the WAs2(100) surface (space group C2/m) (film 7.9 angstroms in thickness) was studied in GGA-PBEsol, where its work function φ equals 4.67 eV.

Within GGA-PBEsol, the VMnB2(010) surface (space group Amm2) (film 9.0 angstroms in thickness) is found to have a work function φ of 4.71 eV.

Within WC, the Y2Ni2Al(100) surface (space group Immm) (film 8.3 angstroms in thickness) is found to have a work function φ of 3.60 eV.

Within GGA-PBEsol, the (100) surface of D022 NbAl3 (space group I4/mmm) (7.6 Å film) is found to have a work function φ of 4.39 eV.

Within r²SCAN, the CoAl5(001) surface (space group P2/m) (film 6.5 angstroms in thickness) is found to have a work function φ of 4.14 eV.

A sheet of FeNbSe4 (space group Cm) (1 layer) was studied in DFT-LDA, where its work function φ equals 4.97 eV.

the RbFe2As2(101) surface (space group I4/mmm) (film 3.6 angstroms in thickness) was studied in GGA-PBEsol, where its work function φ equals 4.22 eV.

Within GGA-PBE, a (111) film of Cu (about 8 Å thick, with Pd for the outermost Cu) (remark: doubtful) is found to have a work function φ of 5.10 eV.

When Te (P3121) is measured, the work function is 4.95 eV. Within GGA-PBE, the trigonal Te(0001) surface (space group P3_221) (film 10.0 angstroms in thickness) is found to have a work function φ of 4.48 eV.

Experiment gives TaN (phase not stated) a work function of 4.3 eV (film, approximate, gate metal). the WC-type TaN(11-20) surface (film 10.2 angstroms in thickness) was studied in GGA-PBE, where its work function φ equals 4.43 eV.

Within BLYP, the Ru2Rh(001) surface (space group C2/m) (film 18.4 angstroms in thickness) is found to have a work function φ of 4.40 eV.

Within r²SCAN, the (010) surface of GdScSi2 (space group Amm2) (8.3 Å film) is found to have a work function φ of 3.48 eV.